| Formula | Symmetry | Case | Functional | Remark | Result | measured |
|---|---|---|---|---|---|---|
| PbSi7C8 | P3m1 | - | MACE-MPA-0+D3(BJ) (machine-learned potential) | - | volume per atom 11 Å³/atom | - |
| SbNbC2 | - | sheet | LDA | - | electron band mass 0.27 m0 | - |
| hexagonal-diamond Ge | P63/mmc | - | rSCAN | - | volume per atom 23 Å³/atom | Ge (Fd-3m): volume 22.64 Å³/atom (298 K, diffraction) |
| TiSi₅N₈ | I4̄, tetragonal | - | PBE | - | ρ 3.468 g cm⁻³; ⟨d_NN⟩ 1.763 angstrom; a 6.602 angstrom; unit cell dimension c 6.599 angstrom; ⟨d_NN⟩ (Ti site, 4-fold coordination) 1.894 angstrom | - |
| GeSi₇ | Cm, monoclinic | at 1.5 GPa | Tersoff (force field) | without LO-TO splitting | highest optical phonon frequency at Γ 541 cm-1 | - |
| In₂GaAlN₄ | P3m1, trigonal | P3m1 order with 30% unlike pairs | GFN1-xTB (tight binding) | - | ΔE relative to the P3m1 ordered structure (20% unlike pairs) 0.103 meV atom⁻¹ | - |
| Ta₂MoN₃ | P3, trigonal | - | MACE-MPA-0 (machine-learned potential) | - | volume per atom 11 Å³/atom | - |
| MgSnTa2O8 | Amm2 | +0.5% biaxial strain in the (010) plane | PBE | - | a 6.392 angstrom; cell parameter along the b axis 5.660 angstrom; unit cell dimension c 9.430 angstrom; ρ 6.162 g cm⁻³; ⟨d_NN⟩ 1.933 angstrom; d_min(Ta–first shell) 1.838 angstrom | - |
| Pb2ZrSnO6 | P4/mmm | - | PBE | - | electron band mass 0.30 m0 | - |
| inverse spinel magnesium orthostannate | Imma, orthorhombic | +4.5% shear strain between [010] and [001] | PBE | - | ⟨d_NN⟩ 2.034 angstrom; d_min(O–first shell) 1.989 angstrom; longest O–X distance (X = first-shell neighbor) 2.142 angstrom | - |
| CSi₂ | C2/m, monoclinic | -0.8% biaxial strain in the (100) plane | GFN1-xTB (tight binding) | - | volume per atom 14 Å³/atom | - |
| Ni₃Au | Imm2, orthorhombic | +0.5% biaxial strain in the (010) plane | LDA | - | magnetic moment per atom 0.4 μ_B/atom | unstrained Ni0.75Au0.25 (alloy, Fm-3m): saturation moment per atom 0.32 μB (quenched solid solution, from saturation magnetisation extrapolated to 0 K) |